DFT results

As measured, InP (F-43m) has a volume of 25.27 Å³/atom (diffraction). We ran PBEsol on zinc-blende InP (space group F-43m) and found that its cell volume per atom is 25 A^3/atom.